Formula, Symmetry, System, Method, Remark, Result, observed
MgGeO3, C2/m, "(001) surface, 17.8 Å film", LDA, -, CBM depth below vacuum 5.0 eV, -
Cd4Se2STe, Pmm2, -, PET-OMat-S (machine-learned potential), -, incompressibility 43 GPa, -
SnSiO4, Cmmm, "neutral Li interstitial defect (Li_i), 24-atom cell, from the pure elements", LDA, doubtful: it includes the strain energy of another functional's geometry, formation energy 0.2 eV, -
TiVGe4, F222, -, r²SCAN, -, length of lattice vector a 4.925 angstrom; unit-cell edge length b 8.507 angstrom; lattice parameter c 8.659 angstrom, -
WMoO6, Pmn2_1, -, HSE06@PBE, -, calculated Eg 2.8 eV, -
Ta2Br5Cl3, Cm, -, PBE+D3(BJ), doubtful, average electronic part of the relative permittivity 4.816, -
rutile TiO2, P4_2/mnm, "(1 0 0) surface plane, 11.5 Å film", HSE06, -, calculated Eg 3.6 eV, "bulk TiO2 (rutile, P42/mnm): band gap 3.06 eV"
CaSi2, -, "(11-20) thin film, about 12 Å thick", PBE, -, DOS within ~0.2 eV of EF 0.208 states/eV per atom, -
Ge2CO2, I-4m2, -, PBE+D3(BJ), -, G_Hill 51.02 GPa; VRH-averaged elastic modulus E 121.7 GPa; stiffness matrix element C11 318.5 GPa; stiffness matrix element C12 4.97 GPa; stiffness matrix element C13 33.28 GPa, -
rock-salt GeC, Fm-3m, -, PBEsol, -, ΔEf 1.1 eV atom⁻¹, -
ferroelectric LiTaO3, R3c, -, PBE0@PBE, -, calculated Eg 6.4 eV, band gap 4.64 eV (optical absorption edge)
MgGaN, P4/nmm, "(100) surface, 6.3 Å film", PBEsol, -, surface energy per unit area 1.4 J m-2, -
InAlO3, C2/m, "neutral Al on the In site (Al_In), 30-atom cell", PBEsol, -, mean outward displacement of first-shell atoms from the defect site -0.179 angstrom; maximum host-atom displacement 0.243 angstrom, -
Ge3Si13, Cm, -, PBE, -, calculated widest gap in the density of states around EF 0.488 eV; calculated energy gap between occupied and unoccupied states 0.488 eV, -
HfSSe, P21/m, -, optB88-vdW, -, electron effective mass 0.73 m0, -
ZnCdTe2, I-42d, "neutral Zn vacancy (V_Zn), 32-atom cell", optB88-vdW, doubtful, total magnetization of the cell 0.159 μB; max. atomic spin moment ms 0.030 μB, -
La2YNbO7, Ama2, -, PBE, doubtful: it includes the strain energy of another functional's geometry, energy relative to the composition-weighted average of La3NbO7 and Y3NbO7 in their Cmcm forms -13.25 meV/atom, -
cubic BaSnO3, Pm-3m, "neutral Ba vacancy (V_Ba), 40-atom cell, from the pure elements", PBE+D3(BJ), doubtful: it includes the strain energy of another functional's geometry, formation energy 9.7 eV, -
MgZn3O4, Cm, "(0 1 0) surface plane, 8.1 Å film", LDA, doubtful: it includes the strain energy of another functional's geometry, surface energy per unit area 1.3 J m-2, -
SiGe, P1, "neutral Ge vacancy (V_Ge) (site 6 of 6), 24-atom cell, Ge-rich", LDA, doubtful: it includes the strain energy of another functional's geometry, formation energy 2.7 eV, -
body-centered cubic W, -, "(1 1 0) surface plane, 20.1 Å film", vdW-DF-cx, -, E_vac − EF 4.9 eV, "work function 5.18 eV (single crystal, (110) face, extrapolated to 0 K from 1845-2136 K, thermionic)"
TiGeSi, Fdd2, -, PBEsol, -, length of lattice vector a 4.883 angstrom; unit-cell edge length b 8.630 angstrom; lattice parameter c 8.353 angstrom; theoretical density 5.607 g cm⁻³; average nearest-neighbor distance ⟨dNN⟩ 2.572 angstrom; minimum interatomic distance 2.571 angstrom, -
K2S3, Cmc2_1, "(1 0 0) surface plane, 10.7 Å film", PBE0@PBE, -, calculated Eg^dir 3.247 eV, -
TlGaSeTe, P3m1, -, PET-OMat-S+D3(BJ) (machine-learned potential), -, V/N 30 A^3/atom, -
Ga6Te5Se, -, isolated sheet, PBE+D3(BJ), doubtful, ionisation energy 5.3 eV, -
PbFe2S3, Cmcm, -, SevenNet-0 (machine-learned potential), doubtful: it relaxed to a cell whose proportions differ from the given one's by over 8%, incompressibility 21 GPa, -
2H-TaS2, P63/mmc, -, PBEsol, -, DOS within ~0.2 eV of EF 0.742 states/eV per atom, -
LiAg2In2, R-3m, -, PBE, doubtful: the cell and its end members may not have kept one structure, energy relative to the composition-weighted average of Li3In2 and Ag3In2 in their R-3m forms -50.36 meV/atom, -
GaAlP2, P-4m2, "Si replacing Ga (Si_Ga), 1 in 8", PBE+D3(BJ)-ATM, doubtful, ΔE_sub 1.3 eV, -
ilmenite-type MnNiO3, R-3, -, PBE, not the ground state, V/N 10 A^3/atom, -
Si2CGe, P3m1, "(11-20) surface, 7.1 Å film", PET-OMat-S (machine-learned potential), -, surface energy per unit area 0.8 J m-2, -
rhombohedral BN, -, "isolated sheet, 3 layers", LDA, -, cleavage energy 0.3 J m-2, -